## Nb2WTiSi4 in Pmm2, no. 25
HSE12 results
V/N: 15 Å³ per atom

## ZnAlSbTe in R3m, no. 160
r2SCAN results
V/N: 29 Å³ per atom

## YTi2N3 in I4/mmm, no. 139, at 6 GPa
HSE06 results
V/N: 11 Å³ per atom

## SrPd2In in P63/mmc, no. 194, uniaxial strain ε = +1% along [11-20]
HSE06 results
V/N: 24 Å³ per atom

## MgCu2GeTe4 in I-42m, no. 121, +4.5% isotropic strain within the (001) plane
MACE-MPA-0 (machine-learned potential) results
V/N: 30 Å³ per atom

## Ca2NiN2 in I4/mmm, no. 139
HSE06 results
V/N: 15 Å³ per atom
lab value: volume = 15.56 Å³/atom (297 K, diffraction)

## C2NbMo3 in P-3m1, no. 164
r2SCAN results
V/N: 13 Å³ per atom

## η-AuSn4 in Ccce, +1.6% biaxial strain in the (010) plane
r²SCAN+SOC results
V/N: 26 Å³ per atom
lab value: unstrained AuSn4 (Aea2): volume = 24.84 Å³/atom (diffraction)

## La4AgAl in P4/mmm
PBEsol results
V/N: 28 Å³ per atom

## Mg3Mo2WRh6 in Cmmm, no. 65
PBEsol results
V/N: 15 Å³ per atom

## ScIrSi3 in I4mm, no. 107
PET-OMat-S (machine-learned potential) results
V/N: 16 Å³ per atom

## Y2ScInO in P4/mmm, no. 123
OFR2 results
V/N: 20 Å³ per atom

## Tl2Ga2AlSb5 in R3m
r²SCAN+SOC results
V/N: 32 Å³ per atom

## CrSi2 in Fddd, no. 70, +1% isotropic strain within the (001) plane
rev-vdW-DF2 results
V/N: 12 Å³ per atom
lab value: unstrained CrSi2 (P6422): volume = 12.02 Å³/atom (diffraction)

## C54 TiGe2, +1% isotropic strain within the (001) plane
r2SCAN results
V/N: 16 Å³ per atom
lab value: unstrained TiGe2 (Fddd): volume = 15.97 Å³/atom (diffraction)

## V2CuS4 in Imm2, no. 44, at 5 GPa
r2SCAN results
V/N: 17 Å³ per atom